First-principles data

When Cs2CdHgF6 (Fm-3m) is calculated with PBE+SOC, the volume is 19 Å³/atom.
We ran GGA-PBE on Mo2C (Pbcn) (+3% biaxial strain in the (001) plane) and found that its volume is 13 Å³/atom.
We ran SevenNet-l3i5 (machine-learned potential) on CoRh (R-3m, rhombohedral) and found that its volume is 13 Å³/atom.
When CoRu (Pm-3m) is calculated with PET-OMat-S (machine-learned potential), the volume is 12 Å³/atom.
We ran GFN1-xTB (tight binding) on 4H-GeC ((0001) plane strained biaxially by +1%) and found that its volume is 13 Å³/atom.
When ZrPbO3 (Amm2, orthorhombic) ((001) plane strained biaxially by -0.8%) is calculated with CHGNet 0.3.0+D3(BJ) (machine-learned potential), the volume is 15 Å³/atom. When unstrained ZrPbO3 (Amm2) is measured, the volume is 14.36 Å³/atom (diffraction).
When Cr6ZrGe6 (P6/mmm, hexagonal) is calculated with GGA-PBE, the volume is 14 Å³/atom.
When HfZrTi2O8 (P2) is calculated with GGA-PBE, the volume is 13 Å³/atom.
We ran GGA-PBEsol on 2H-CuScO2 and found that its volume is 13 Å³/atom. When it is measured, the volume is 12.78 Å³/atom (200 K, diffraction).
When ilmenite-type SnMnO3 ((0001) plane strained biaxially by +1.5%) is calculated with GGA-PBEsol, the volume is 12 Å³/atom. In experiments on unstrained SnMnO3 (R-3), the volume is 12.02 Å³/atom (diffraction).
We ran DFT-LDA on trigonal Se and found that its volume is 23 Å³/atom. Measurements on it find a volume of 27.10 Å³/atom (diffraction).
When TaSiC2 (P3m1, trigonal) ((0001) plane strained biaxially by +3%) is calculated with MACE-MPA-0 (machine-learned potential), the volume is 13 Å³/atom.
We ran PET-OMat-S (machine-learned potential) on GaB5N5P (P3m1) (-2.4% biaxial strain in the (0001) plane) and found that its volume is 7 Å³/atom.
When rutile HfO2 (P42/mnm) (started as Imma) is calculated with r²SCAN, the volume is 12 Å³/atom. In the lab, HfO2 (P21/c) shows a volume of 11.53 Å³/atom (diffraction).
We ran rVV10 on zinc-blende CdSe ([110] axis strained uniaxially by +1%) and found that its volume is 30 Å³/atom. Measurements on unstrained CdSe (P63mc) find a volume of 28.05 Å³/atom (diffraction).
When HSbTe3 (R-3, rhombohedral) is calculated with vdW-DF-cx, the volume is 26 Å³/atom.